Calculated properties

TiSi2-type TiGe2, (010) facet, 4.3 Å film by DFT-LDA => average DOS within approximately ±0.2 eV of the Fermi level 0.720 states/eV per atom
Fe3CoNi6 [P21/m] by DFT (r2SCAN) => net magnetic moment μ 1.49 Bohr magnetons per atom
Cu3Sn intermetallic [I4/mmm], (100) facet, 7.7 Å film by DFT (r2SCAN) => vacuum work function 4.54 eV
Gd2Ti2O7 (gadolinium titanium oxide) [Fd-3m], lanthanum replacing gadolinium, 1 in 8 by DFT (PBEsol) => unit-cell edge length a 10.16 Å, avg. dopant–NN distance (2 neighbors) 2.288 Å, ΔV_atom/V_atom 1.192 %
FeIr3 [Pm-3m], Mo substituting for Fe, 25% Mo by hybrid DFT (HSE06) => average DOS within approximately ±0.4 eV of the Fermi level 0.507 states/eV per atom, spin polarization near EF 13.73 %, net spin magnetic moment per cell 12.87 μ_B, largest atomic spin magnetic moment 3.698 μ_B
PbCd2STe2 [P3m1], (11-20) facet, 9.3 Å film by DFT (r2SCAN) => ionization energy 5.28 eV
Ta5Mo2 intermetallic [I4/mmm], (101) facet, 9.6 Å film by hybrid DFT (HSE06) => average DOS within approximately ±0.2 eV of the Fermi level 0.605 states/eV per atom
TiCu2Al intermetallic [P63/mmc], neutral copper-site vacancy, 32-atom cell, from the pure elements by DFT (r2SCAN) => E_f 1.47 eV
Nb5CrCN5 [Pm], bismuth replacing niobium (site 5 of 5), 1 in 10 by DFT (r2SCAN) (remark: not the ground state) => unit-cell edge length a 4.439 Å, lattice constant b 4.442 Å, lattice constant c 7.125 Å, avg. dopant–NN distance (6 neighbors) 2.367 Å, ΔV_atom/V_atom 4.619 %
MgPb4S4Se [Imm2] by DFT-LDA => V/N 24.5 Å3/atom
delafossite CuScO2 [R-3m] by MACE-MPA-0 (machine-learned potential) => V/N 13.1 Å3/atom; vs experiment: volume 12.75 Å³/atom (diffraction)
ordered Mg0.25Cd0.25Hg0.5Te0.375Se0.625 [I4mm] by LAK => average DOS within approximately ±0.4 eV of the Fermi level 0.357 states/eV per atom
rhombohedral LaGaO3 [R-3c], Gd substituting for La, 1 in 8 by MGGAC => net spin magnetic moment per cell 7 μ_B, largest atomic spin magnetic moment 6.799 μ_B
Mg6YAg4 intermetallic [P-6m2], neutral magnesium-site vacancy (4-fold site), 33-atom cell by DFT (r2SCAN) => avg. 1NN radial relaxation around the defect (+ outward, − inward) -0.340 Å, largest atomic shift in the host crystal 0.639 Å
AgScO2 [C2/m] by BEEF-vdW => V/N 14.4 Å3/atom
Pt9Pd2Zn intermetallic [P4/mmm], neutral zinc-site vacancy, 48-atom cell by r2SCAN+SOC => average DOS within approximately ±0.4 eV of the Fermi level 1.126 states/eV per atom
Ta4FePt intermetallic [P4/mcc] by HISS => average DOS within approximately ±0.4 eV of the Fermi level 0.597 states/eV per atom
Cd2SSe [Pmmn], (001) surface, 7.8 Å film by DFT-LDA (remark: doubtful: it includes the strain energy of another functional's geometry) => surface energy σ 0.63 J/m^2
ordered In0.2Ga0.8P0.2Sb0.8 [R3m], (11-20) facet, 4.3 Å film by r2SCAN+SOC (remark: doubtful: it includes the strain energy of another functional's geometry) => surface energy σ 0.39 J/m^2
SbInO3 [R3c] by MACE-MPA-0 (machine-learned potential) => enthalpy of formation -1.54 eV atom⁻¹
WMo2Ge6 (tungsten molybdenum germanide) [Immm], (010) facet, 8.2 Å film by DFT (r2SCAN) => vacuum work function 4.54 eV
ordered CuAl0.5Ga0.5O2 [Imm2] by DFT (r2SCAN) => average electron effective mass 0.57 m0
MgPbSnSe3 (magnesium lead tin selenide) [P3m1] by DFT (r2SCAN) => enthalpy of formation -0.80 eV atom⁻¹
MgCd2S3 (magnesium cadmium sulfide) [Cm], neutral sulfur-site vacancy (site 2 of 6), 36-atom cell by DFT-LDA => calculated widest DOS gap near the Fermi level EF 1.760 eV, calculated occupied-unoccupied gap 1.760 eV
Nb2Cr3Co intermetallic [R-3m], nickel replacing cobalt, 1 in 4 by DFT (r2SCAN) => unit-cell edge length a 4.741 Å, lattice constant c 12.38 Å, avg. dopant–NN distance (6 neighbors) 2.484 Å, ΔV_atom/V_atom 0.095 %
RbHgTlCl6 (rubidium mercury thallium chloride) [P312], (11-20) facet, 13.6 Å film by DFT (PBEsol) => EA 5.10 eV
Pd6NiAg intermetallic [P4/mmm], neutral silver-site vacancy, 32-atom cell, from the pure elements by hybrid DFT (HSE06) (remark: doubtful: it includes the strain energy of another functional's geometry) => E_f 1.34 eV
Ni7PdPt8 [C2/m], far pair by DFT (r2SCAN) => shortest Pd–Pd distance 4.557 Å
RbLi2InCl6 (rubidium lithium indium chloride) [R-3], neutral interstitial hydrogen, 30-atom cell, from the pure elements by hybrid DFT (HSE06) => E_f 1.90 eV
delafossite CuInO2 [R-3m], manganese replacing copper, 1 in 7 by hybrid DFT (HSE06) (remark: doubtful: it includes the strain energy of another functional's geometry) => substitution energy -0.41 eV
alpha-UO3 [P-3m1], (10-10) facet, 9.8 Å film by DFT (r2SCAN) => EA 5.77 eV
perovskite SrFeO3, magnesium replacing strontium, 1 in 7 by DFT (r2SCAN) => substitution energy 2.90 eV